Calculated properties

BNbO₄ (F4̄3m), +1% biaxial strain in the (001) plane by DFT (r2SCAN) -> mean atomic volume 18.4 Å³/atom [experimental value: unstrained BNbO4 (I41/amd): volume 8.81 Å³/atom (diffraction)]
aluminum antimonide (AlSb) (P6₃/mmc) by DFT (r2SCAN) -> mean atomic volume 23.4 Å³/atom [experimental value: AlSb (F-43m): volume 28.86 Å³/atom (diffraction)]
Ba₃P₆N₈O₆ (P3̄) by SevenNet-0 (machine-learned potential) -> mean atomic volume 13.5 Å³/atom [experimental value: volume 13.03 Å³/atom (297 K, diffraction)]
Cd5S3SeTe (Imm2) by revPBE0+SOC -> mean atomic volume 28.5 Å³/atom
AuPdPtZr (Pmmm) by DFT (r2SCAN) -> mean atomic volume 17.0 Å³/atom
AgZr₆P₂ (P6̄2m) by DFT (r2SCAN) -> mean atomic volume 19.7 Å³/atom
PbSnK₄Se₂Te₂ (Pm) by DFT (PBEsol) -> mean atomic volume 39.2 Å³/atom
HgZnSeTe (P3m1) by DFT (PBEsol) -> mean atomic volume 28.2 Å³/atom